First-principles data

| Compound | Symmetry | Case | Functional | Remark | Result | experiment |
|---|---|---|---|---|---|---|
| Mg2AlSi2 | Immm | - | PBEsol | - | θD from the mean sound velocity 422.2 K | - |
| CsNaO₂ | C2/c, monoclinic | - | HSE06 | - | effective mass of electrons 0.82 m_0 | - |
| CuNb | Pm-3m, cubic | - | PET-OMat-S (machine-learned potential) | - | volume 15 Å3/atom | - |
| Rb₃CrTe₄ | I-43m, cubic | - | LDA | - | magnetic moment 0.1 Bohr magnetons per atom | - |
| AgCu₈ | P-31m, trigonal | +0.5% uniaxial strain along [1-100] | EAM (force field) | - | volume 13 Å3/atom | - |
| PtNi2CuCo4 | P4mm | - | EAM (force field) | - | volume 12 Å3/atom | - |
| kyanite (Al2SiO5) | P-1 | -0.8% uniaxial strain along [100] | r²SCAN | - | directionally averaged hole effective mass (harmonic mean) 2.445 m_0; strain energy Es 0.753 meV atom⁻¹; uniaxial tensile stress (negative in compression) -2.894 GPa | - |
| In₂Ga₂N₃As | R3m, rhombohedral | - | HSE06 | doubtful: it includes the strain energy of another functional's geometry | formation energy per atom -0.1 eV/atom | - |
| C28H20N2O2S2 | P21/c | at 0.5 GPa | r2SCAN+D3(BJ) | - | wavenumber of the lowest-lying optical phonon at the Brillouin zone centre (negative if imaginary) 32.68 cm-1 | - |
| C2H3As | Cmc21 | - | rVV10 | - | effective mass of electrons 1.25 m_0 | - |
| Ti8Rh | I4/mmm | - | r²SCAN | - | mass density 5.452 g/cc; mean NN distance 2.726 Å; a-axis length 9.831 Å; c-axis lattice parameter 3.062 Å; average Ti-site bond length (14 nearest neighbors) 2.966 Å | - |
| MgLa₂VO₆ | R-3, rhombohedral | - | r²SCAN | - | maximum atom-resolved spin moment 0.941 Bohr magnetons | - |
| TiCo₈ | I4/mmm, tetragonal | -2.4% uniaxial strain along [001] | MEAM (force field) | - | strain energy Es 2.827 meV atom⁻¹; uniaxial tensile stress (negative in compression) -3.295 GPa | - |
| PbSnO₃ | I4/mcm, tetragonal | - | PBEsol | - | volume 13 Å3/atom | PbSnO3 (Fd-3m): volume 15.39 Å³/atom (diffraction) |
| GdCoPbSi₂ | Aem2, orthorhombic | at 7.5 GPa | r²SCAN | - | magnetic moment 1.4 Bohr magnetons per atom | - |
| Cd₂HgSe₃ | Imm2, orthorhombic | - | PBEsol | - | volume 29 Å3/atom | - |
| CuPbOS | P4/nmm | - | HSE06 | - | theoretical Eg 0.0 eV | - |
| W₂MoGe₂Si₄ | Fmm2, orthorhombic | +4.5% shear strain between [001] and [100] | PET-OMat-S (machine-learned potential) | - | strain energy Es 9.049 meV atom⁻¹; shear stress component 4.504 GPa | - |
| Li₂SnF₆ | R3, rhombohedral | - | HSEsol | - | volume 12 Å3/atom | - |
| CaOF | C2/m, monoclinic | - | PBEsol | doubtful | directionally averaged hole effective mass (harmonic mean) 7.608 m_0 | - |
| MgTlAlTe₄ | I-4, tetragonal | - | HSE06 | - | volume 34 Å3/atom | - |
| Al₄CO₄ | Cmc2₁, orthorhombic | -0.5% uniaxial strain along [100] | r2SCANh | - | theoretical direct gap Eg,dir 5.207 eV; optical transition energy (median) 10.57 eV | - |
| Mg₃La₃Pt₂Ag | P-62m, hexagonal | - | rVV10 | - | electronic DOS in a window of about ±0.2 eV centered on the Fermi energy 0.771 states/eV per atom | - |
| TiMoS₄ | P-6m2, hexagonal | - | LDA | - | volume 17 Å3/atom | - |
| La₃Cu₂Ge₄ | C2/m, monoclinic | - | WC | doubtful: it includes the strain energy of another functional's geometry | formation energy per atom -0.7 eV/atom | - |
| HfZrTi₂Fe₂Ru₂ | P-4m2, tetragonal | - | PBEsol | without LO-TO splitting | highest phonon wavenumber at q = 0 (without LO–TO splitting) 320 cm-1 | - |
| Ag₄C₄N₄Te₃S | Pm, monoclinic | +4.5% biaxial strain in the (001) plane, other dimensions held | PBEsol | - | mean NN distance 1.615 Å; shortest bond length from Ag to its first coordination sphere 2.167 Å; longest center-to-vertex distance in the Ag coordination polyhedron 2.182 Å | - |
| CeNiGe | P6₃/mmc, hexagonal | - | MN12-SX | - | onset of the high-absorption region (α ≥ 10/μm) 0.514 eV; 589 nm reflectivity 58.54 %; index of refraction at 589 nm 3.184; imaginary part of the refractive index at 589 nm 3.635; index of refraction at 193 nm 1.867; imaginary part of the refractive index at 193 nm 2.196 | - |
| In3Al2P3As2 | Cm | - | PBEsol | - | effective mass of electrons 0.08 m_0 | - |
| Ru2BiO6 | P-31m | +2% biaxial strain in the (0001) plane | LDA | doubtful: the average over energy may be far from the value at the Fermi level itself, and can even change the other way | electronic DOS in a window of about ±0.2 eV centered on the Fermi energy 0.765 states/eV per atom | - |
| FeCoSi | P3m1 | +2% biaxial strain in the (11-20) plane | PBEsol+SOC | - | magnetic moment 1.0 Bohr magnetons per atom | - |
| Ba₅AuZn₄ | P4/mmm, tetragonal | - | WC | - | formation energy per atom -0.1 eV/atom | - |